As measured, Bi2Se3 (R-3m) has a volume of 28.38 Å³/atom (diffraction). Calculations on Bi2Se3 [P31c] with DFT-PBEsol yield a volume per atom of 28.6 Å³/atom. Experiment gives unstrained BiSBr (Pnma) a band gap of 1.95 eV (experimental value quoted from Springer Materials). Calculations on demicheleite-(Br) (BiSBr) [Pnma] (+3.6% biaxial strain in the (010) plane) with HSE06@PBE yield a calculated E_gap of 2.78 eV. Calculations on MgAu5Ag2 [I4/mmm] ((100) biaxial strain, ε = +1.5%) with PET-OMAD-S (machine-learned potential) yield a strain energy of 2.824 meV per atom and an avg. in-plane stress (+ = tension) of 1.744 GPa. With DFT (LDA), we obtain for InBAs2 [P3m1] (at the lattice parameters of InBP2) an electronic density of states near the Fermi level (within about 0.2 eV) of 0.181 states/eV per atom. With hybrid DFT (HSE06), we obtain for Ni3Ga [I4/mmm] (-1.5% [110] uniaxial strain) an electronic density of states near the Fermi level (within about 0.2 eV) of 0.483 states/eV per atom, a mean Fermi velocity ⟨v_F⟩ of 4.514 10⁵ m/s, a strain energy of 1.089 meV per atom and a σ (uniaxial, tension positive) of -2.149 GPa. With DFT-PBEsol, we obtain for BaSrMnZn2As2O2 [I4mm] ((001) biaxial strain, ε = +1%) a net spin moment of 0.51 μB/atom. With DFT (r2SCAN), we obtain for Nb2CoNiSi2 [R-3m] a ρ of 6.509 g cm⁻³, an average nearest-neighbor distance ⟨d_NN⟩ of 2.399 Å, a lattice parameter along the a axis of 3.808 Å, a c-axis lattice parameter of 21.92 Å and a Nb-site bond length averaged over the 10 nearest neighbours of 2.775 Å. Calculations on NbMn2Te6 [C2/m] (-0.8% biaxial strain in the (010) plane) with HSEsol yield a largest single-site spin moment (m_max) of 3.919 μ_B. Calculations on CrAg4 [P-1] (at the lattice parameters of CrPt4) with BEEF-vdW yield a net spin moment of 0.00 μB/atom. With SevenNet-l3i5 (machine-learned potential), we obtain for HgZn4S2Se3 [R3m] (-0.8% biaxial strain in the (10-10) plane) a strain energy of 0.848 meV per atom and an avg. in-plane stress (+ = tension) of -0.723 GPa. In the lab, NbCo2Al (Fm-3m) shows a saturation moment per atom of 0.338 μB (L2_1). Calculations on L21 NbCo2Al with DFT (r2SCAN) yield a net spin moment of 0.50 μB/atom. Calculations on Mg3Pt2Ga4 [C2/m] with PET-OMat-S (machine-learned potential) yield a Hill-averaged shear modulus G_H of 29.24 GPa, a Hill-averaged Young's modulus of 78.53 GPa, a polycrystalline Poisson's ratio ν (Hill average) of 0.343, an aggregate compressional wave velocity V_P of 3.934 km/s, a transverse sound velocity v_t of the polycrystalline aggregate of 1.923 km/s and a Θ_D (elastic) of 248.6 K.